{"formula": "PtSBr2", "sg": "P2_1/m", "case": "(100) plane strained biaxially by +2%, remaining dimensions unchanged", "xc": "HSE", "computed smallest direct gap [eV]": 2.253}
{"formula": "Ca3Zn5S5Se3", "sg": "P3m1", "xc": "r²SCAN", "computed smallest direct gap [eV]": 1.754}
{"formula": "Ruddlesden–Popper Sr3Ti2O7", "case": "-1.6% equibiaxial strain in (001)", "xc": "revM06", "computed smallest direct gap [eV]": 5.801}
{"formula": "Sc2C3N6", "sg": "C2/m", "xc": "MN12-SX", "computed smallest direct gap [eV]": 3.246}
{"formula": "Rb3BAs2", "sg": "C2/c", "case": "P = 4.5 GPa", "xc": "evGW@r2SCAN", "computed smallest direct gap [eV]": 3.238}
{"formula": "ordered ZnSe0.125Te0.875", "sg": "P3m1", "case": "-1% equibiaxial strain in (10-10)", "xc": "DD-r2SCANH", "computed smallest direct gap [eV]": 1.895}
{"formula": "Al3BN2P2", "sg": "P-4m2", "xc": "LDA", "computed smallest direct gap [eV]": 0.414}
{"formula": "TlPS2Se2", "sg": "P1", "xc": "LDA", "computed smallest direct gap [eV]": 0.793}
{"formula": "MgTe (magnesium telluride)", "sg": "Fm-3m", "case": "+1.5% equibiaxial strain in (001)", "xc": "GGA-PBEsol", "computed smallest direct gap [eV]": 2.057, "experiment": "unstrained MgTe (F-43m): band gap 3.6 eV"}
{"formula": "Mg3N2 (magnesium nitride)", "sg": "P6_3/mmc", "xc": "revPBE0", "computed smallest direct gap [eV]": 3.228, "experiment": "Mg3N2 (anti-bixbyite, Ia-3): band gap 2.8 eV"}
{"formula": "ordered MgS0.25Te0.75", "sg": "R3m", "xc": "evGW0@r2SCAN", "computed smallest direct gap [eV]": 3.446}
{"formula": "Cd4SSe2Te", "sg": "R3m", "case": "on the lattice of Hg4SSe2Te", "xc": "MN15-L", "computed smallest direct gap [eV]": 0.367}
{"formula": "PbSe2 (lead diselenide)", "sg": "Pa-3", "case": "+2.4% equibiaxial strain in (111)", "xc": "GGA-PBEsol", "computed smallest direct gap [eV]": 0.351}
{"formula": "ScIn2S4Br", "sg": "C2/m", "case": "lattice parameters set to ScBi2S4Br values", "xc": "HSE", "computed smallest direct gap [eV]": 1.274}
{"formula": "RbAgSc2S4", "sg": "P-6m2", "case": "lattice parameters set to RbKSc2S4 values", "xc": "HLE17", "computed smallest direct gap [eV]": 2.449}
{"formula": "KRbLaYTe4", "sg": "P2/m", "case": "-1.6% equibiaxial strain in (001)", "xc": "HSE", "computed smallest direct gap [eV]": 2.005, "energy relative to the unstrained cell [meV/atom]": 3.518, "mean in-plane stress, positive in tension [GPa]": -0.929}